Calculated properties

According to DFT (LDA), tetragonal LaCo2B2 (I4/mmm) has a volume of 13 Å³ per atom.

At the rVV10 level, coronene (C24H12) (P = 2 GPa) shows a volume of 9 Å³ per atom. As measured, C24H12 (P21/c) at ambient pressure has a volume of 9.85 Å³/atom (diffraction).

At the OFR2 level, monoclinic AlPS2 (P2/c) shows a volume of 19 Å³ per atom.

At the r2SCAN+D4 level, cubic krypton (Kr) (Fm-3m) (P = 8 GPa) shows a volume of 29 Å³ per atom.

According to HSE06+D3, triclinic C5H6N2O4 (P-1) has a volume of 9 Å³ per atom. In experiments on C5H6N2O4 (P-1), the volume is 9.88 Å³/atom (293 K, diffraction).

At the DFT-PBEsol level, rhombohedral In3Ga4Sb4As3 (R3m) shows a volume of 29 Å³ per atom.

At the r2SCAN+D3(BJ) level, BaSrTiRuO6 (F-43m) (+3% uniaxial strain along [111]) shows a volume of 12 Å³ per atom.

According to PET-MAD-S 1.6 (machine-learned potential), monoclinic Mg2AgAu3Cd10 (Cm) has a volume of 20 Å³ per atom.

At the DFT-PBEsol level, rock salt strontium monoxide (under biaxial strain of +1% in the (110) plane) shows a volume of 17 Å³ per atom. In experiments on unstrained SrO (Fm-3m), the volume is 17.19 Å³/atom (298 K, diffraction).

According to r2SCAN+SOC, monoclinic La4WAs2Te (P2/m) has a volume of 31 Å³ per atom.

According to PET-OMAD-S (machine-learned potential), tetragonal tungsten(VI) sulfide (WS3) (P-42_1m) has a volume of 25 Å³ per atom.

According to GFN1-xTB (tight binding), orthorhombic Ag12CuAu (Cmmm) has a volume of 19 Å³ per atom.

According to DFT-PBEsol, Cd2HgZnS4 (Cm) has a volume of 23 Å³ per atom.

At the DFT-PBEsol level, P4Ta2O11 (P-1) shows a volume of 15 Å³ per atom.

At the DFT-r2SCAN level, tetragonal AlRuNi2C (P4/mmm) shows a volume of 11 Å³ per atom.

According to DFT-r2SCAN, tetragonal CaNi2As2 (P4/nmm) (under biaxial strain of -3% in the (001) plane) has a volume of 16 Å³ per atom.

According to HISS, orthorhombic Mg3MnO4 (Pmmm) has a volume of 10 Å³ per atom.

At the DFT-PBEsol level, Na2AgP (Cmcm) shows a volume of 21 Å³ per atom.

At the PET-OMat-S (machine-learned potential) level, tetragonal GdScPb (I4/mmm) shows a volume of 28 Å³ per atom.

At the DFT-PBEsol level, rhombohedral Hf2Sn2C3O (R-3m) (P = 15 GPa) shows a volume of 12 Å³ per atom.

At the DFT-HSE06 level, Fe2Sb3 (R-3c) (+1.5% biaxial strain in the (0001) plane) (remark: doubtful) shows a volume of 23 Å³ per atom.

According to DFT-PBEsol, tetragonal yttrium vanadate (YVO4) (I4_1/amd) (under biaxial strain of -1% in the (100) plane) has a volume of 13 Å³ per atom. When unstrained YVO4 (I41/amd) is measured, the volume is 13.28 Å³/atom (diffraction).

At the DFT-r2SCAN level, monoclinic Zn4HfGeO8 (C2/m) shows a volume of 11 Å³ per atom.

At the DFT-PBEsol level, rhombohedral Mg3Sc2O6 (R3m) shows a volume of 12 Å³ per atom.

At the MACE-MPA-0 (machine-learned potential) level, orthorhombic Ti3TaCN (Amm2) shows a volume of 13 Å³ per atom.

At the MACE-MPA-0 (machine-learned potential) level, tetragonal Fe5Ge7 (I4mm) shows a volume of 15 Å³ per atom.

At the GFN1-xTB (tight binding) level, rhombohedral In3GaPAs3 (R3m) (P = 4 GPa) shows a volume of 25 Å³ per atom.

According to DFT-PBEsol, monoclinic InGaAl8As4P6 (Pm) (under biaxial strain of +0.75% in the (001) plane) has a volume of 22 Å³ per atom.

According to AM05, monoclinic BaSP2O8 (C2/m) has a volume of 13 Å³ per atom.

At the PET-MAD-S 1.6 (machine-learned potential) level, tetragonal W4MoGe3 (I4/mcm) shows a volume of 15 Å³ per atom.

According to PET-OMat-S (machine-learned potential), trigonal PdCo2PtSn2 (P3m1) has a volume of 16 Å³ per atom.

According to SOGGA, orthorhombic ScB2YN4 (Pmm2) has a volume of 10 Å³ per atom.